r2SCAN meta-GGA predicts that the (010) TaWSi4 surface [No. 65] (t_film = 15.9 Å) has an electron work function of 4.28 eV. r2SCAN meta-GGA predicts that a (11-20) thin film of TiTaC (approximately 9 Å thick) has an electron work function of 3.35 eV. PW91 predicts that the (111) surface of delta-TiH2 [Fm-3m] (5.1 Å film) has an electron work function of 4.20 eV. r2SCAN meta-GGA gives a (110) thin film of LaC2 (ca. 14 Å thick, outermost lanthanum exchanged for cerium) an electron work function of 2.37 eV. PBEsol+D3(BJ) gives a nanosheet of AuGaS2 [No. 160] (layer count 4) (remark: doubtful) an electron work function of 4.37 eV. rev-vdW-DF2 gives a nanosheet of CdI2-type FeBr2 [No. 164] (1L) an electron work function of 5.41 eV. PBEsol+SOC gives the (111) L12 Ag3In surface (t_film = 9.6 Å) an electron work function of 4.55 eV. revPBE predicts that a (111) thin film of Ag (ca. 12 Å thick, outermost silver exchanged for aluminum) has an electron work function of 4.19 eV. DFT (PBE) predicts that the (100) surface of Au3In [Pmmn] (9.6 Å film) has an electron work function of 4.81 eV. DFT (PBE) predicts that the (100) RuCuAl4 surface [No. 129] (t_film = 4.1 Å) has an electron work function of 4.37 eV. DFT (PBEsol) predicts that a (100) thin film of ordered PtGe0.5Si0.5 (thickness: approx. 7 Å, indexing: ordered cell) has an electron work function of 4.87 eV. DFT (PBE) gives the (010) NiSb2 surface [No. 58] (t_film = 15.9 Å) an electron work function of 4.43 eV. DFT (PBEsol) predicts that a sheet of HfNbSe4 [P2/m] (1 layer) has an electron work function of 5.06 eV. r2SCAN meta-GGA predicts that the (110) LiCrRu2 surface [No. 225] (t_film = 10.3 Å) (remark: doubtful) has an electron work function of 3.84 eV. DFT-LDA predicts that a sheet of Cu2STe [P4mm] (4 layers) (remark: doubtful) has an electron work function of 4.99 eV. DFT (PBE) gives the (001) cubic CuSe2 surface (t_film = 12.1 Å) an electron work function of 4.94 eV. r²SCAN+SOC gives the (11-20) ThPb surface [No. 166] (t_film = 7.0 Å) an electron work function of 3.20 eV. r2SCAN meta-GGA gives a nanosheet of ZrPtP2F2 [No. 6] (1L) (remark: doubtful) an electron work function of 4.85 eV. DFT-LDA gives neutral V_{Sb} (next to 2 Se and 4 Te) in a sheet of BiSbSeTe2 (20-atom host supercell) (remark: doubtful) an electron work function of 5.29 eV. DFT (PBE) gives the (111) surface of Fe3Ge [Pm-3m] (6.2 Å film) an electron work function of 4.63 eV. r2SCAN meta-GGA predicts that the (10-10) Zr2TaC3 surface [No. 164] (t_film = 5.6 Å) has an electron work function of 3.50 eV. DFT (PBE) predicts that the (110) TaRu2Al surface [No. 123] (t_film = 6.5 Å) has an electron work function of 4.66 eV. In the lab, C (graphene, P63/mmc) shows a work function of 4.34 eV (monolayer, film). r2SCAN meta-GGA predicts that a sheet of C [R-3m] (5 layers) (remark: doubtful) has an electron work function of 4.32 eV. rev-vdW-DF2 gives a sheet of PdNb2S3Se3 [Cm] (1 layer) (remark: doubtful) an electron work function of 5.61 eV. As measured, Pd (fcc, Fm-3m) has a work function of 5.12 eV. BLYP predicts that the (10-10) hexagonal close-packed Pd surface (t_film = 4.8 Å) has an electron work function of 4.96 eV. DFT (PBEsol) gives the (11-20) CoNiCu surface [No. 156] (t_film = 6.2 Å) an electron work function of 4.57 eV. r2SCAN meta-GGA predicts that the (100) surface of RhNiAs [P4/nmm] (8.9 Å film) has an electron work function of 4.92 eV. DFT (PBE) predicts that the (11-20) surface of Zr2IrAuSn2 [R3m] (11.3 Å film) has an electron work function of 4.21 eV. Experimentally, WN (phase not stated) has a work function of 5 eV. DFT (PBE) gives the (11-20) delta-WN surface (t_film = 5.7 Å) an electron work function of 4.43 eV. DFT-LDA predicts that a sheet of MoReS4 [Cm] (2 layers) has an electron work function of 4.68 eV. DFT (PBE) predicts that the (110) TiGeSi surface [No. 22] (t_film = 6.3 Å) has an electron work function of 4.66 eV. r2SCAN meta-GGA predicts that a sheet of TaMoSe4 [C2/m] (1 layer) has an electron work function of 5.55 eV.